{"compound": "rhombohedral Al3GaAs4", "space_group": "R3m", "system": "neutral As monovacancy (VAs) (site 8 of 8), relative to the pure elements, supercell of 48 atoms", "method": "PBEsol+D3", "remark": "doubtful: it includes the strain energy of another functional's geometry", "energy of formation [eV]": 3.88}
{"compound": "Li2HfBr6", "space_group": "P-31m", "system": "neutral Li vacancy, 27-atom cell", "method": "r2SCAN+D3(BJ)", "total spin moment per cell [μ_B]": 0.982, "max. atomic spin moment ms [μ_B]": 0.102}
{"compound": "orthorhombic Mo3TiS8", "space_group": "Pmm2", "system": "neutral O at an interstitial site (O_i), relative to the pure elements, supercell of 24 atoms", "method": "PBEsol", "remark": "doubtful: it includes the strain energy of another functional's geometry", "energy of formation [eV]": -0.66}
{"compound": "Pd2Sn", "space_group": "P-62m", "method": "r2SCAN-L", "electronic density of states near the Fermi level (within about 0.4 eV) [states/eV per atom]": 0.291}
{"compound": "tetragonal CrV8(101) surface", "space_group": "I4/mmm", "system": "t_film = 5.6 Å", "method": "PBEsol", "electron work function [eV]": 3.87}
{"compound": "CaLa2ZrO6", "space_group": "R3", "system": "Ce substituting for La (site 2 of 2), 1 in 6", "method": "SevenNet-l3i5 (machine-learned potential)", "substitutional energy [eV]": 0.63}
{"compound": "CuO2Br", "system": "(11-20)-oriented slab, thickness ≈ 9 Å, indices referred to the ordered cell", "method": "PBEsol", "electronic density of states near the Fermi level (within about 0.2 eV) [states/eV per atom]": 0.759, "spin polarization near EF [%]": -1.04, "max. atomic spin moment ms [μ_B]": 0.219}
{"compound": "tetragonal Pd5NbMg4", "space_group": "P4/mmm", "system": "neutral Nb monovacancy (VNb), 40 atoms per supercell", "method": "r²SCAN", "average nearest-neighbor outward relaxation at the defect site [Å]": -0.093, "largest displacement magnitude among host-lattice atoms [Å]": 0.186}
{"compound": "monoclinic magnesium metavanadate (MgV2O6)", "space_group": "C2/m", "system": "Se-on-O substitution (Se_O) (5-fold site), 1 in every 36 substituted", "method": "LDA", "remark": "doubtful: it includes the strain energy of another functional's geometry", "substitutional energy [eV]": 4.39}
{"compound": "tetragonal AuBa2O4(001) surface", "space_group": "I4/mmm", "system": "t_film = 19.3 Å", "method": "HSE12s", "remark": "doubtful: it includes the strain energy of another functional's geometry", "surface energy per unit area [J/m^2]": 0.54}
{"compound": "tetragonal AlPtCa(100) surface", "space_group": "P4/nmm", "system": "t_film = 4.2 Å", "method": "MS0", "electron work function [eV]": 2.70}
{"compound": "monoclinic WSi3C4", "space_group": "Cm", "method": "SG4", "remark": "doubtful: it includes the strain energy of another functional's geometry", "E_form [eV/atom]": 0.17}
{"compound": "tetragonal V3B2", "space_group": "P4/mbm", "system": "F-on-B substitution (F_B), 1 in every 12 substituted", "method": "HSE12s", "electronic density of states near the Fermi level (within about 0.4 eV) [states/eV per atom]": 0.272}
{"compound": "orthorhombic VTa9Ge6", "space_group": "Amm2", "method": "vdW-DF3-opt2", "electronic density of states near the Fermi level (within about 0.4 eV) [states/eV per atom]": 0.572}
{"compound": "monoclinic RbSbO2", "space_group": "C2/c", "system": "neutral Cu at an interstitial site (Cu_i), 32 atoms per supercell", "method": "HSE06", "largest displacement magnitude among host-lattice atoms [Å]": 0.634}
{"compound": "TiAu4", "space_group": "C2/m", "system": "Pd substituting for Ti, 1 in 6", "method": "HSE06", "substitutional energy [eV]": 0.96}
{"compound": "Ba3Al2Sn2", "space_group": "Immm", "method": "r2SCAN+SOC", "electronic density of states near the Fermi level (within about 0.2 eV) [states/eV per atom]": 0.328}
{"compound": "tetragonal Sn3IrCa(100) surface", "space_group": "I4mm", "system": "t_film = 4.7 Å", "method": "MVS", "electronic density of states near the Fermi level (within about 0.2 eV) [states/eV per atom]": 0.467}
{"compound": "Ruddlesden-Popper Sr2TiO4", "space_group": "I4/mmm", "expt.": "volume 13.58 Å³/atom (diffraction)", "method": "PBEsol", "atomic volume [Å3/atom]": 13.4}
{"compound": "hexagonal SnZnNb4C2", "space_group": "P-6m2", "method": "PET-MAD-S 1.6 (machine-learned potential)", "lowest ω_opt(Γ) (< 0 if imaginary) [cm⁻¹]": 70.41}
{"compound": "BaO6Br2", "space_group": "C2/c", "system": "neutral O vacancy (site 1 of 3), 36-atom cell, from the pure elements", "method": "PBEsol", "energy of formation [eV]": 0.84}
{"compound": "trigonal SnIn2SiO6", "space_group": "P31m", "method": "MACE-MPA-0 (machine-learned potential)", "E_form [eV/atom]": -1.81}
{"compound": "cubic GaRbFr2F6", "space_group": "Fm-3m", "system": "neutral Fr monovacancy (VFr), 30 atoms per supercell", "method": "r²SCAN", "average nearest-neighbor outward relaxation at the defect site [Å]": 0.078, "largest displacement magnitude among host-lattice atoms [Å]": 0.138}
{"compound": "monoclinic Ir4TiHf7", "space_group": "Cm", "system": "closely spaced dopants", "method": "r²SCAN", "shortest Ti–Ti distance [Å]": 2.999}
{"compound": "tetragonal CoMn2", "space_group": "I41/amd", "method": "MACE-MPA-0 (machine-learned potential)", "remark": "not the ground state", "bulk modulus [GPa]": 136}
{"compound": "trigonal Mo4TaCN4", "space_group": "P3m1", "system": "neutral Ta-on-Mo antisite (TaMo) (site 1 of 4), relative to the pure elements, supercell of 40 atoms", "method": "LDA", "remark": "doubtful: it includes the strain energy of another functional's geometry", "energy of formation [eV]": -1.91}
{"compound": "3R-calcium digermanide(11-20) surface", "system": "t_film = 9.9 Å", "method": "rMS-RPBEl", "electron work function [eV]": 3.45}
{"compound": "cubic VAg3Se4", "space_group": "P-43m", "method": "SCAN+rVV10", "E_form [eV/atom]": -0.31}
{"compound": "tetragonal AlAgLa4(110) surface", "space_group": "P4/mmm", "system": "t_film = 5.4 Å", "method": "r²SCAN", "electron work function [eV]": 3.08}
{"compound": "UPb2TeO8", "space_group": "P21/c", "system": "(001) surface, 4.0 Å film", "method": "r²SCAN", "electron affinity [eV]": 4.10}
{"compound": "orthorhombic Mo4NbTi(100) surface", "space_group": "Cmmm", "system": "t_film = 8.9 Å", "method": "SG4", "remark": "doubtful: it includes the strain energy of another functional's geometry", "surface energy per unit area [J/m^2]": 2.93}
{"compound": "Ba2SrCaS4", "space_group": "P2/m", "system": "Se substituting for S (next to 3 Ba, 2 Ca and 1 Sr), 6.25% Se", "method": "HSE06", "lattice parameter a [Å]": 7.532, "unit-cell edge length b [Å]": 4.347, "unit-cell edge length c [Å]": 7.560, "doped-site bond distance d_avg, averaged over the 6 nearest neighbours [Å]": 3.132, "relative change in volume per atom [%]": 0.713}